Calculated properties

- brucite-type H2CdO2, biaxial ε_∥ = -1.6%, (0001) plane: PBE+D3(BJ) K_0 51 GPa; vs observed: unstrained H2CdO2 (P-3m1): bulk modulus = 37.6 GPa (powder, 300 K, X-ray diffraction in a diamond anvil cell)